Computed values

r2SCAN+rVV10 run on Hf4 Se5 Sn1 Te5 (P3m1) finished: mean atomic volume = 28.4 Å³/atom
DFT (PBEsol) run on Mo1 Pd1 (R-3m) finished: mean atomic volume = 14.8 Å³/atom
SevenNet-0 (machine-learned potential) run on Nb12WO33 (C2), -1% biaxial strain in the (100) plane finished: mean atomic volume = 14.4 Å³/atom
DFT (PBEsol) run on Au2 Ga1 Pt1 Sc4 (R-3m) finished: mean atomic volume = 18.4 Å³/atom
MACE-MPA-0 (machine-learned potential) run on Ga3 Ni2 Sc6 Sn1 (I4mm) finished: mean atomic volume = 18.7 Å³/atom
r2SCAN+D3(BJ) run on Hf3 S2 Se6 Ti1 (P3m1) finished: mean atomic volume = 23.6 Å³/atom
BLYP run on Cu1 Hf1 In1 (P-62m) finished: mean atomic volume = 19.3 Å³/atom
DFT (r2SCAN) run on H2 K1 O6 Rb1 S2 (P1), -1.5% [001] uniaxial strain finished: mean atomic volume = 14.1 Å³/atom
PET-OMat-S (machine-learned potential) run on Ag1 Pt1 (R-3m), (0001) plane strained biaxially by -0.5% finished: mean atomic volume = 16.3 Å³/atom
SevenNet-l3i5 (machine-learned potential) run on Ba2 O1 Pb2 Sb2 (I4/mmm) finished: mean atomic volume = 31.8 Å³/atom
DFT (PBEsol) run on Cu1 Mg1 Se2 (Cmc21) finished: mean atomic volume = 21.4 Å³/atom
SCAN run on Ag3 Ba2 In4 Li1 (P-4m2) finished: mean atomic volume = 26.6 Å³/atom
SevenNet-l3i5 (machine-learned potential) run on cubic Laves phase UIr2 finished: mean atomic volume = 17.8 Å³/atom [measured: volume = 17.64 Å³/atom (diffraction)]
DFT (r2SCAN) run on La1 Mg5 (P4/mmm) finished: mean atomic volume = 25.2 Å³/atom
DFT (PBEsol) run on Re7 V2 (P-3m1), (0001) plane strained biaxially by -0.8% finished: mean atomic volume = 14.1 Å³/atom
SevenNet-l3i5 (machine-learned potential) run on N1 Ta3 Zn1 (Cmcm), at p = 6 GPa finished: mean atomic volume = 14.2 Å³/atom
bond-order (force field) run on wurtzite zinc telluride finished: mean atomic volume = 27.4 Å³/atom [measured: volume = 27.59 Å³/atom (diffraction)]
OFR2 run on F6 Hf1 Nb1 (I4/mmm) finished: mean atomic volume = 17.5 Å³/atom
hybrid DFT (HSE06) run on BeNa2GeS4 (I-4) finished: mean atomic volume = 20.8 Å³/atom
DFT (PBEsol) run on Co1 Mn2 Pd6 (Fmmm) finished: mean atomic volume = 13.9 Å³/atom
rev-vdW-DF2 run on Mo2 Se8 Ta1 V1 (P3m1), +1.5% [11-20] uniaxial strain finished: mean atomic volume = 21.0 Å³/atom
vdW-DF2 run on B1 Hf4 N4 Sn1 (I4/m) finished: mean atomic volume = 13.7 Å³/atom
DFT (r2SCAN) run on Ni5 Pt3 (R3m), FM spin arrangement finished: mean atomic volume = 12.8 Å³/atom
Stillinger-Weber (force field) run on Hg1 Se3 Te1 Zn3 (Imm2) finished: mean atomic volume = 25.5 Å³/atom
DFT (r2SCAN) run on Pd1 Tl6 (P4/mmm) finished: mean atomic volume = 28.0 Å³/atom
r2SCAN+rVV10 run on PbS (Cmcm), at 8 GPa finished: mean atomic volume = 22.7 Å³/atom [measured: PbS (Fm-3m) at ambient pressure: volume = 25.98 Å³/atom (200 K, diffraction)]
DFT (PBEsol) run on Sc5Ag4Al (P4/mmm), +1.5% biaxial strain in the (100) plane finished: mean atomic volume = 19.5 Å³/atom
CHGNet 0.3.0 (machine-learned potential) run on Ca3Mo2O7 (I4/mmm) finished: mean atomic volume = 13.5 Å³/atom
DFT (PBEsol) run on Pd7 Zr2 (C2/m) finished: mean atomic volume = 16.1 Å³/atom
DFT (r2SCAN) run on CaY3Al8 (R3m), -1% biaxial strain in the (0001) plane finished: mean atomic volume = 20.1 Å³/atom
PET-MAD-S 1.6 (machine-learned potential) run on ordered Ba0.5Sr0.5O (P-6m2) finished: mean atomic volume = 18.7 Å³/atom
PET-OMat-S (machine-learned potential) run on Mg4Ge4Te3SSe4 (P1) finished: mean atomic volume = 24.0 Å³/atom